First-principles data

monoclinic Sc2Ta2N [C2/m]
functional: r2SCAN meta-GGA
volume: 16.7 Å³ per atom

CuSiO [P1]
functional: r2SCAN meta-GGA
volume: 13.9 Å³ per atom

orthorhombic W3MnRh4 [Pmm2]
functional: r2SCAN meta-GGA
formation energy: -0.17 eV per atom

monoclinic ZrTaCo2 [P2_1/m], (001) surface plane, without spin polarization
functional: DFT (PBEsol)
work function: 4.06 eV

rhombohedral Fe2Ga3Al5 [R-3m]
functional: r2SCAN meta-GGA
volume: 17.2 Å³ per atom

monoclinic Rb4PtC2I2 [C2/m]
functional: r²SCAN+rVV10
formation energy: -0.74 eV per atom

tetragonal VSb [P4/nmm]
functional: r²SCAN+rVV10
density: 6.68 g/cm³
cohesive energy: 3.66 eV/atom
states at Fermi level: 0.863 per eV per atom

orthorhombic YAlB4 [Cmmm]
functional: r²SCAN, harmonic
lowest optical phonon at Γ (negative if imaginary) by r2SCAN: 172 cm⁻¹
highest phonon at Γ without the LO shift by r2SCAN: 935 cm⁻¹
lowest phonon among the waves that double the cell (negative if imaginary) by r2SCAN: 119 cm⁻¹
most imaginary phonon (negative, or 0 if there is none) by r2SCAN: 0 cm⁻¹
top of the phonon spectrum by r2SCAN: 947 cm⁻¹
mean phonon frequency by r2SCAN: 490 cm⁻¹

monoclinic La3MoO6 [P2_1/m]
functional: r2SCAN meta-GGA
magnetic moment: 0.00 μB per atom

ThCr2Si2-type BaRh2As2 [I4/mmm]
functional: r2SCAN meta-GGA
bulk modulus: 83 GPa

BaCoO2 [I-42d]
functional: r²SCAN+U
volume: 15.6 Å³ per atom
experimental value: BaCoO2 (P3121): volume 16.62 Å³/atom (diffraction)

PaOs3B [Pm-3m]
functional: r2SCAN meta-GGA
density: 18.12 g/cm³
energy above competing phases: 15 meV/atom
cohesive energy: 7.79 eV/atom
states at Fermi level: 0.24 per eV per atom

orthorhombic MnScTiO5 [Cmc2_1]
functional: r²SCAN+U
formation energy: -3.07 eV per atom

Ac4AgGeP3 [R3m]
functional: HSE06 hybrid DFT
calculated band gap: 0.00 eV

HfZrSnO5 [P21/c]
functional: r²SCAN+rVV10
density: 7.25 g/cm³
energy above competing phases: 109 meV/atom
cohesive energy: 6.93 eV/atom

monoclinic BaAl2Ge [C2/m]
functional: r2SCAN meta-GGA
formation energy: -0.41 eV per atom

orthorhombic Zn3TeSe2 [Imm2], (010) surface plane
functional: r²SCAN+rVV10
surface energy: 0.49 J/m²

monoclinic Mg4(BH4)(BO3)2F [P2_1/c]
functional: r²SCAN+rVV10
shear modulus: 45 GPa
Young's modulus: 116 GPa

monoclinic BaNi2Al [P2_1/m]
functional: r2SCAN meta-GGA
magnetic moment: 0.00 μB per atom

tetragonal TiNb3Fe4Al16 [P4/mmm]
functional: r2SCAN meta-GGA
density: 4.62 g/cm³
energy above competing phases: 29 meV/atom
cohesive energy: 4.54 eV/atom
states at Fermi level: 0.34 per eV per atom

strontiofluorite (SrF2)
functional: r²SCAN+rVV10
shear modulus: 36 GPa
Young's modulus: 94 GPa
experimental value: shear modulus 35 GPa (cubic, 293 K, polycrystal average from single-crystal data), Young's modulus 89 GPa

trigonal LaF3 [P-3m1]
functional: a fit to the RPA's screening (on r²SCAN's bands)
inverse range of the screening: 1.37 Å⁻¹

orthorhombic CsFeMoO5 [Pnma], double counting: following, kelvin: 600
functional: r²SCAN+DMFT at 600 K
magnetic ions' share of the states at the poorer edge of the gap by DMFT, taken as 0 if there is no gap or a wide band sets it: 7 %

cubic Rb2ScInF6 [Fm-3m]
functional: r2SCAN meta-GGA
shear modulus: 6 GPa
Young's modulus: 17 GPa